Calculated properties

- SmHg (Pm-3m): DFT-PBE (remark: 4f moments left out) largest local moment 0.17 Bohr magnetons, spontaneous magnetization 0.08 T, absolute value of the spin polarization at E_F 50 %, energy change from FM to the most stable non-FM ordering 10 meV per magnetic atom
- GdRhH3 (Pm-3m): DFT-r2SCAN largest local moment 7.08 Bohr magnetons, spontaneous magnetization 1.76 T, absolute value of the spin polarization at E_F 38 %, energy change from FM to the most stable non-FM ordering 71 meV per magnetic atom
- Mn2CrO6 (P2_1/c): r2SCAN+U largest local moment 2.54 Bohr magnetons, spontaneous magnetization 0.00 T, energy change from FM to the most stable non-FM ordering -12 meV per magnetic atom
- NiTa3O8 (Amm2): DFT-PBE largest local moment 0.92 Bohr magnetons, spontaneous magnetization 0.08 T, absolute value of the spin polarization at E_F 96 %, energy change from FM to the most stable non-FM ordering 1 meV per magnetic atom
- Zr2V3Fe (R-3m): DFT-r2SCAN largest local moment 1.85 Bohr magnetons, spontaneous magnetization 0.13 T, absolute value of the spin polarization at E_F 35 %
- Fe3Si (P6_3/mmc): DFT-r2SCAN largest local moment 2.51 Bohr magnetons, spontaneous magnetization 1.82 T, absolute value of the spin polarization at E_F 17 %, energy change from FM to the most stable non-FM ordering 51 meV per magnetic atom [expt.: Fe3Si (DO3 ordered, Fm-3m): ordered moment = 1.35 μB (for Fe, polarized neutron diffraction); Fe3Si (Fm-3m): saturation magnetisation = 1.24 T]
- Cs2AgI2Cl4 (I4/mmm): r2SCAN+rVV10 (remark: the magnetic order is undecided) largest local moment 0.34 Bohr magnetons, spontaneous magnetization 0.04 T, energy change from FM to the most stable non-FM ordering 0.0 meV per magnetic atom
- TaRuP (P-62m): DFT-r2SCAN (remark: the magnetic order is undecided) largest local moment 0.13 Bohr magnetons, spontaneous magnetization 0.08 T, absolute value of the spin polarization at E_F 3 %, energy change from FM to the most stable non-FM ordering 2 meV per magnetic atom